thallium cadmium gallium telluride TlCd2GaTe4 (I-42m, no. 121) by hybrid DFT (HSE06) => calculated band gap E_g 0.50 eV
Rb2AgTaS4 (Fddd) by HSEsol => calculated band gap E_g 3.47 eV
thallium copper vanadium oxide TlCu2VO4 (P-421c, no. 114), start: r²SCAN by GW (G0W0 from r2SCAN) => calculated band gap E_g 2.86 eV
defect chalcopyrite mercury gallium telluride, start: r²SCAN by GW (G0W0 from r2SCAN) => calculated band gap E_g 1.70 eV
Cs2P4O11 (C2, no. 5) by DFT (r2SCAN) => calculated band gap E_g 5.59 eV
BaSe (Cmcm) by QSGW => calculated band gap E_g 3.72 eV [experimental value: BaSe (Fm-3m): band gap 3.6 eV]
thallium tin bromide TlSn2Br5 (I4/mcm, no. 140) by HSE06+D3 => calculated band gap E_g 3.00 eV
Si3H7O2(OH) (P1, no. 1) by r2SCAN+D4 => calculated band gap E_g 5.93 eV
HfSiTe (hafnium silicon telluride) (P4/nmm, no. 129) by DFT (PBE) => calculated band gap E_g 0.00 eV
lutetium copper selenide LuCuSe2 (P3m1, no. 156) by DD-r2SCANH with spin-orbit coupling => calculated band gap E_g 2.00 eV
cubic barium metastannate (Pm-3m, no. 221) by r2SCANh => calculated band gap E_g 2.54 eV [experimental value: band gap 3.1 eV (perovskite)]
intermetallic K2CaSn (Fm-3m, no. 225) by hybrid DFT (HSE06) => calculated band gap E_g 0.00 eV